{"formula": "Si2CGe", "sg": "R3m", "case": "+0.75% uniaxial strain along [11-20]", "xc": "GFN1-xTB (tight binding)", "electronic density of states near the Fermi level (within about 0.2 eV) [states/eV per atom]": 0.114, "E_strain [meV per atom]": 0.359, "uniaxial stress (tension positive) [GPa]": 1.035}
{"formula": "Na3As-type sodium antimonide", "xc": "PET-OMat-S (machine-learned potential)", "E_f [eV atom⁻¹]": -0.4, "observed": "formation enthalpy -200 kJ/mol"}
{"formula": "Li2IrZn", "sg": "#216", "xc": "PBEsol", "bulk modulus K [GPa]": 95}
{"formula": "Pt (platinum)", "sg": "#225", "case": "pressurized to 12 GPa", "xc": "SCAN", "cell volume per atom [Å^3/atom]": 14, "observed": "Pt (Fm-3m) at ambient pressure: volume 15.08 Å³/atom (diffraction)"}
{"formula": "NiNbS4", "sg": "#187", "case": "(0001) biaxial strain, ε_∥ = +2.4%, ε_⊥ = 0", "xc": "vdW-DF-cx", "electronic density of states near the Fermi level (within about 0.2 eV) [states/eV per atom]": 0.532, "E_strain [meV per atom]": 11.28, "⟨σ_∥⟩ (tension positive) [GPa]": 4.451}
{"formula": "defect chalcopyrite zinc indium selenide", "case": "(001) in-plane biaxial strain of +2%", "xc": "PBEsol", "theoretical band gap [eV]": 1.0, "observed": "unstrained ZnIn2Se4 (thiogallate, I-4): band gap 1.74 eV (300 K, indirect, optical)"}
{"formula": "CaZnO2", "sg": "P-4m2", "case": "+1.5% biaxial strain in the (001) plane, other dimensions held", "xc": "MACE-MPA-0+D3(BJ) (machine-learned potential)", "lowest optical phonon frequency at Γ (imaginary shown as negative) [cm⁻¹]": 164.5}
{"formula": "BiTe", "sg": "Fm-3m", "xc": "PW91", "remark": "without LO-TO splitting", "highest-frequency Γ mode without LO–TO splitting [cm⁻¹]": 93, "observed": "BiTe (P-3m1): highest zone-centre phonon 128 cm⁻¹ (film, Raman at room temperature)"}
{"formula": "SnGeC2", "sg": "#8", "case": "(001) in-plane biaxial strain of +0.5%", "xc": "TASK", "effective mass of electrons [m₀]": 0.18}
{"formula": "Zr3Mo3C2N4", "sg": "#156", "xc": "PBE", "E_f [eV atom⁻¹]": -0.7}
{"formula": "Cd4SeTe3", "sg": "Pmm2", "xc": "LDA", "Debye temperature Θ_D from the average sound velocity [K]": 170.5}
{"formula": "SbO2 (antimony tetroxide)", "sg": "#141", "xc": "PBE", "electronic density of states near the Fermi level (within about 0.2 eV) [states/eV per atom]": 0.212, "E − E(C2/c) [meV per atom]": 146.5}
{"formula": "Ti2CdPb", "sg": "#47", "case": "(001) in-plane biaxial strain of -0.75%", "xc": "PBEsol", "electronic density of states near the Fermi level (within about 0.2 eV) [states/eV per atom]": 0.819, "average electron speed at the Fermi level [10⁵ m/s]": 3.102, "E_strain [meV per atom]": 1.383, "⟨σ_∥⟩ (tension positive) [GPa]": -1.472}
{"formula": "CoZnSi2As2", "sg": "#160", "xc": "SevenNet-l3i5 (machine-learned potential)", "remark": "doubtful: it relaxed to a cell whose proportions differ from the given one's by over 8%", "cell volume per atom [Å^3/atom]": 16}
{"formula": "Na3In3P2", "sg": "Pmmm", "xc": "MACE-MPA-0 (machine-learned potential)", "cell volume per atom [Å^3/atom]": 32}
{"formula": "Cd6TeS3Se2", "sg": "#8", "case": "(001) biaxial strain, ε_∥ = +1%, ε_⊥ = 0", "xc": "r2SCAN", "E_strain [meV per atom]": 1.949, "⟨σ_∥⟩ (tension positive) [GPa]": 1.107}